crystal  symmetry  system  theory  remark  result  measured
MgZn$_{2}$O$_{3}$ (magnesium zinc oxide)  No. 146  In$_{\mathrm{Zn}}$ defect (site 2 of 2), substituted fraction x = 1/8  LDA  -  calculated largest energy gap near the Fermi level 1.013 eV; calculated electronic gap between occupied and empty levels 0.000 eV  MgZn2O3 (alloy, P63mc): band gap 3.99 eV (film, optical transmission)
TiNbC$_{2}$ (titanium niobium carbide)  No. 166  (11$\bar{2}$0) face, film 6.2 angstroms in thickness  PET-OMAD-S (machine-learned potential)  -  specific surface energy 3.6 J m⁻²  -
rock-salt TiN  Fm-3m  -  PBEsol  doubtful: it includes the strain energy of another functional's geometry  ΔH$_{f}$ -1.9 eV/atom  formation enthalpy -337.6 kJ/mol (osbornite, 298 K)
Pt$_{2}$GeSi  -  film, in (001) orientation,, thickness: approx. 11 Å, indexing: ordered cell, substitution: Pb for outermost Si  vdW-DF-C09  -  calculated electronic band gap 0.0 eV  -
fluorite-type NiSi$_{2}$  -  Mn$_{\mathrm{Ni}}$ defect, substituted fraction x = 1/8  PBE  doubtful: it includes the strain energy of another functional's geometry  substitution energy -0.1 eV  -
GeSi$_{9}$  No. 160  Ga$_{\mathrm{Si}}$ defect (site 5 of 9), substituted fraction x = 1/36  WC  doubtful  total magnetic moment per cell 0.000 Bohr magnetons; maximum local spin moment 0.000 Bohr magnetons  -
zinc-blende CdS  F-43m  (110) surface, 6.3 Å film  LDA  -  ionization potential 6.1 eV  CdS (phase not stated): ionisation energy 6.7 eV (single crystal, (110) face, 1x1 surface)
MnIrB$_{4}$ (manganese iridium boride)  No. 25  (110) face, film 9.7 angstroms in thickness  PBE  doubtful  electronic density of states near the Fermi level (within about 0.2 eV) 0.395 states/eV per atom  -
ZnCdSSe  No. 156  -  PBE0  -  calculated largest energy gap near the Fermi level 2.417 eV; calculated electronic gap between occupied and empty levels 2.417 eV  Cd0.5Zn0.5S0.5Se0.5 (wurtzite, P63mc): band gap 2.43 eV (film, 300 K, optical transmission)
AuTlSe2  I-4m2  (100) surface, 5.5 Å film  r²SCAN+rVV10  doubtful: it includes the strain energy of another functional's geometry  specific surface energy 0.3 J m⁻²  -
Zr$_{3}$O (zirconium oxide)  No. 182  -  WC  -  electronic density of states near the Fermi level (within about 0.4 eV) 0.686 states/eV per atom  -
CdZnS2  R3m  (11-20) surface, 8.0 Å film  PBE  -  electron affinity 4.1 eV  -
C  -  N$_{\mathrm{C}}$ defect in a sheet, substituted fraction x = 1/32  PBE+D3(BJ)  doubtful: it includes the strain energy of another functional's geometry  substitution energy 0.6 eV  -
anatase-type ZrO2  I41/amd  -  PBE  -  elastic constant C$_{44}$ 21.96 GPa; polycrystalline Poisson's ratio ν (Hill average) 0.393; longitudinal acoustic velocity (polycrystalline average) 6.943 km/s; transverse sound velocity v$_{t}$ of the polycrystalline aggregate 2.917 km/s; Debye temperature from elastic constants 402.1 K  ZrO2 (phase not stated): Poisson's ratio 0.31 (engineering ceramic), longitudinal speed of sound 7020 m/s (ceramic, sample density 5.70 g/cm3), transverse speed of sound 3660 m/s (ceramic, sample density 5.70 g/cm3)
spinel Si$_{3}$N$_{4}$  -  -  PBE  -  a-axis lattice constant 7.788 Å  a = 7.738 Å (γ, spinel)
Sn$_{2}$HfS$_{5}$Se  No. 8  -  r²SCAN+D3(BJ)  -  calculated minimum direct energy gap 1.449 eV  -
TaNbSi$_{4}$ (tantalum niobium silicide)  No. 3  Hf$_{\mathrm{Nb}}$ defect (site 1 of 2), substituted fraction x = 1/6  PBEsol  -  a-axis lattice constant 4.781 Å; lattice parameter b 8.264 Å; lattice constant c 6.583 Å; avg. dopant–NN distance (10 neighbors) 2.719 Å; lattice volume change on a per-atom basis 0.720 %  -
4H-SnS$_{2}$  -  ultrathin sheet, 4-layer  r²SCAN+D3(BJ)  -  energy of cleavage 0.3 J m⁻²  -
Be3ZnS2Te2  R3m  (11-20) surface, 3.8 Å film  vdW-DF-cx  -  electron affinity 2.8 eV  -
Cu3AsSe4  I-42m  Zn substituting for Cu (site 1 of 2), 1 in 12  WC  -  electronic density of states near the Fermi level (within about 0.4 eV) 0.387 states/eV per atom  -
W$_{3}$MoSi$_{8}$ (tungsten molybdenum silicide)  No. 65  -  r2SCAN  -  ΔH$_{f}$ -0.4 eV/atom  -
NbTiN$_{2}$ (niobium titanium nitride)  No. 164  (10$\bar{1}$0) face, film 7.6 angstroms in thickness  PET-OMat-S (machine-learned potential)  -  specific surface energy 1.5 J m⁻²  -
tungstenite (WS$_{2}$)  No. 194  Sb$_{\mathrm{S}}$ defect, doped at 1 in 16, biaxially strained by +2.4% in the (0001) plane  PBE+D3(BJ)  doubtful: the moment doesn't fit the electron count, so bands are partly filled on this k-mesh  total magnetic moment per cell 0.671 Bohr magnetons; maximum local spin moment 0.090 Bohr magnetons  -
Ca$_{4}$Sb$_{2}$Se  No. 187  -  PBEsol  -  K$_{0}$ 35 GPa  -
CuPt-ordered Ga2PAs  R3m  -  HSE06@PBE  -  calculated electronic band gap 1.8 eV  Ga2PAs (alloy, F-43m): band gap 2.0 eV (300 K)
Zn4Si3GeN8  P1  -  PBE+D3(BJ)  -  calculated electronic band gap 2.6 eV  -
Ni  -  (001) face, film 10.4 angstroms in thickness  PBEsol  -  mean distance to the closest neighbouring atom 2.418 Å; slab thickness between the outermost nuclei 8.559 Å; minimum nearest-neighbour distance 2.404 Å  -
zinc-blende SiGe  -  As$_{\mathrm{Ge}}$ defect, substituted fraction x = 1/16  r2SCAN  doubtful  total magnetic moment per cell 0.283 Bohr magnetons; maximum local spin moment 0.007 Bohr magnetons  -
MoGeSi  No. 107  -  PET-OMat-S (machine-learned potential)  without LO-TO splitting  maximum zone-center phonon frequency (no LO-TO splitting) 336 cm⁻¹  -
ZrGe$_{2}$Si$_{3}$N$_{8}$  No. 6  neutral V$_{\mathrm{N}}$ defect (site 7 of 8), 42-atom supercell  PBEsol  -  average outward breathing displacement of the defect's nearest neighbours -0.107 Å; greatest distance moved by any host atom 0.446 Å  -
SnGe$_{7}$C$_{4}$  No. 156  P$_{\mathrm{C}}$ defect (site 3 of 4), 25% P substitution  PBEsol  -  electronic density of states near the Fermi level (within about 0.4 eV) 0.276 states/eV per atom  -
α-LiAlO2  R-3m  -  PBE+D4  -  calculated largest energy gap near the Fermi level 6.424 eV; calculated electronic gap between occupied and empty levels 6.424 eV  -